Computed values

| formula | space group | system | lab value | method | volume V from the Hammer–Hansen–Nørskov functional (RPBE) [Å³/atom] | energy of formation E_f at the RPBE level [eV atom⁻¹] |
|---|---|---|---|---|---|---|
| rhombohedral Bi2GeTe4 | #166 | compare: mixture | volume 29.61 Å³/atom (diffraction), formation enthalpy -114 kJ/mol | RPBE | 40.08 | -0.191 |
| rock-salt tin arsenide | - | compare: structure | - | RPBE | 25.07 | 0.011 |
| BeUO4 | Cmcm | compare: mixture | - | RPBE | 13.27 | -2.737 |